First-principles data

With DFT (r2SCAN), we obtain for a (110)-oriented ordered Mg0.25Cd0.25Zn0.5O surface (space group I-42m, no. 121) (terminated by MgCdO2 over O, from the bulk band edges) an ionization energy of 5.34 eV.
Calculations on a (010)-oriented AgAlCdTe3 surface (space group Cm, no. 8) (terminated by AgAlCdTe3 over AgAlCdTe3, from the bulk band edges) with hybrid DFT (HSE06) yield an ionization energy of 5.29 eV.
With DFT (r2SCAN), we obtain for a (21-30)-oriented ordered Mg0.125Zn0.875O surface (space group P3m1, no. 156) (terminated by a half-occupied layer of Zn2O2 over a half-occupied layer of Zn2O2, a half-occupied layer of Zn2O2, MgO (out of MgZnO2) and Zn2O2, from the bulk band edges) an ionization energy of 6.25 eV.
With r2SCAN+rVV10, we obtain for a (010)-oriented CHgN2 surface (space group P21/c, no. 14) (terminated by CN2 over Hg, from the bulk band edges) an ionization energy of 6.70 eV.
With DFT (r2SCAN), we obtain for the (111) surface of Cu2O (space group Fd-3m) (ending in half a plane of Cu over O, from the bulk band edges) an ionization energy of 4.75 eV. Measurements on Cu2O (cuprite, simple cubic, Pn-3m) find an ionisation energy of 5.54 eV ((111) face, 300 K, photoemission with 6 eV laser light).
With r2SCAN+U, we obtain for the (10-10) surface of LaCoSeO6 (space group P312) (ending in Co over 2 O, from the bulk band edges) an ionization energy of 6.80 eV.
Calculations on the (100) surface of In2Mo3O12 (space group Pbcn) (ending in O over O and MoO, from the bulk band edges) with hybrid DFT (HSE06) yield an ionization energy of 9.52 eV.
With hybrid DFT (HSE06), we obtain for the (10-11) surface of hexagonal BaAl2O4 (space group P63) (ending in 3 O over Al, from the bulk band edges) an ionization energy of 6.82 eV.
With DFT (r2SCAN), we obtain for a (101)-oriented O4RhSb surface (space group I41md, no. 109) (terminated by a half-occupied layer of Sb over O, from the bulk band edges) an ionization energy of 5.29 eV.
With r2SCAN+rVV10, we obtain for a (100)-oriented Ca5Ga2Sb6 surface (space group Pbam, no. 55) (terminated by Ca (out of CaGa) over Ga (out of CaGa) and Sb, from the bulk band edges) an ionization energy of 2.50 eV.
Calculations on a (011)-oriented F12Sb2Zn surface (space group P-1, no. 2) (terminated by F over F and F, from the bulk band edges) with hybrid DFT (HSE06) yield an ionization energy of 12.51 eV.
Calculations on a (11-20)-oriented As4CdGa4Se surface (space group R3m, no. 160) (terminated by As4CdGa4Se over As4CdGa4Se, from the bulk band edges) with hybrid DFT (HSE06) yield an ionization energy of 5.37 eV.
With DFT (r2SCAN), we obtain for a (10-2)-oriented BNOSr surface (space group P21/c, no. 14) (terminated by O over B, from the bulk band edges) an ionization energy of 4.79 eV.
Calculations on the (0001) face of molybdenite (MoS2) (space group P63/mmc, no. 194) (terminated by S over Mo, from the bulk band edges) with hybrid DFT (HSE06) yield an ionization energy of 5.70 eV. In experiments on MoS2 (2H monolayer, P63/mmc), the ionisation energy is 6.02 eV (monolayer, UPS).
With hybrid DFT (HSE06), we obtain for a (110)-oriented CdP2Sn chalcopyrite surface (terminated by CdP2Sn over CdP2Sn, from the bulk band edges) an ionization energy of 5.55 eV.
Calculations on a (112)-oriented AlH4Na surface (space group I41/a, no. 88) (terminated by H over H, from the bulk band edges) with hybrid DFT (HSE06) yield an ionization energy of 7.42 eV.